Computed values

- trigonal C4 Cr2 Si1 Zr1 in P3m1: HSE06 density of states within about 0.2 eV of the Fermi energy 0.209 states/eV per atom
- orthorhombic K2 Se2 Zn1 in Ibam: HSE06 calculated minimum direct energy gap 3.142 eV [measured: band gap = 3.4 eV (powder, diffuse reflectance)]